Simulation summary

r2SCAN gives orthorhombic cadmium indium sulfide (CdIn₂S₄) (Aem2) a mean atomic volume of 26.2 Å³/atom. Experiment gives CdIn2S4 (Fd-3m) a volume of 22.48 Å³/atom (diffraction).

PET-OMat-S (machine-learned potential) predicts that tetragonal Zn₂HgTe₃ (I-4m2) has a formation energy per atom of -0.36 eV/atom.

PBE+D3(BJ) gives trigonal Nb₂W₂S₇Se (P3m1) (+3% uniaxial deformation along [1-100]) (remark: doubtful) a density of electronic states g(E) within roughly 0.4 eV on either side of the Fermi level of 0.362 states/eV per atom.

PBE predicts that rock-salt CsCl (Fm-3m) (at 4 GPa) has a mean atomic volume of 36.9 Å³/atom. Measurements on CsCl (Fm-3m) at ambient pressure find a volume of 43.24 Å³/atom (diffraction).

PBE+U predicts that rhombohedral As₂FeGaO₆ (R3) has an electron effective mass of 1.78 m0.

PBEsol predicts that orthorhombic NbTa (Cmmm) (remark: without LO-TO splitting) has a highest optical phonon frequency at Γ of 171 cm^-1.

PET-OMat-S (machine-learned potential) gives ZnCr2O4 (I41/amd) (+2.25% biaxial strain in the (001) plane, other dimensions held) (remark: doubtful) an energy relative to the unstrained structure of 12.63 meV per atom and an average in-plane stress (σxx + σyy)/2 (tensile > 0) of 7.793 GPa.

PET-OMat-S (machine-learned potential) predicts that monoclinic LiFeS₂ (C2/m) (biaxial ε∥ = +1.5%, (001) plane) has a mean atomic volume of 14.4 Å³/atom.